First-principles data

When ThGeO4 (space group I41/a) (-1.5% biaxial strain in the (001) plane) is calculated with GGA-PBEsol, the volume per atom is 12.4 Å^3/atom. In experiments on unstrained ThGeO4 (I41/amd), the volume is 14.24 Å³/atom (diffraction).